Computed values

GdPt2Si2 [P4/nmm], Co-for-Pt substitution (5-fold site), x_Co = 12.5%
functional: DFT-HSE06
density of states within about 0.4 eV of the Fermi level: 0.387 states/eV per atom
spin polarisation near the Fermi level: 0.32 %
net spin moment of the cell: 28.71 μB
largest spin moment on one atom: 7.125 μB

NaCl-type tin monotelluride
functional: DFT-PBEsol
volume: 31.1 Å³/atom
experimental value: volume 31.55 Å³/atom (diffraction)

Y6Co2Zn [Immm], Mn-for-Co substitution (9-fold site), substituted fraction x = 1/8
functional: DFT-PBEsol
density of states within about 0.4 eV of the Fermi level: 1.034 states/eV per atom
spin polarisation near the Fermi level: -6.22 %
net spin moment of the cell: 2.642 μB
largest spin moment on one atom: 1.960 μB

FeSn2 [I4/mcm], Ir substituting for Fe, 1 in 8
functional: DFT-PBEsol
remark: not the ground state
substitution energy: -0.53 eV

BaMnAs2O8 [C2/m]
functional: DFT-HSE06
remark: not the ground state
theoretical band gap: 3.22 eV

Sr2ZrAlO6 [Fm-3m], neutral missing Zr atom, supercell size: 40 atoms, reference: pure elements
functional: PET-OMat-S (machine-learned potential)
formation energy: 15.34 eV

Ti2PdSi2 [P4/mbm], (100) surface, 12.4 Å film
functional: optB86b-vdW
remark: doubtful: it includes the strain energy of another functional's geometry
surface energy: 2.32 J/m2

Ti4Ta4C7N [Fdd2], dopants on mutually distant sites
functional: optB88-vdW
density of states within about 0.4 eV of the Fermi level: 0.307 states/eV per atom

SrCa3Zn2 [P4/mmm]
functional: r2SCAN+D3(BJ)-ATM
density of states within about 0.2 eV of the Fermi level: 0.786 states/eV per atom

trimanganese dinitride, thin film exposing the (101) face, ca. 11 Å thick, outermost manganese exchanged for cadmium
functional: vdW-DF-C09
net magnetic moment: 1.03 μB/atom

SrFe2NAs (100) [Cmcm], 7.7-Å-thick slab
functional: DFT-PBEsol
theoretical band gap: 0.00 eV

Hf2Co6B [Fm-3m], (111) surface, 17.2 Å film
functional: DFT-PBEsol
density of states within about 0.2 eV of the Fermi level: 0.895 states/eV per atom
spin polarisation near the Fermi level: -27.56 %
largest spin moment on one atom: 0.674 μB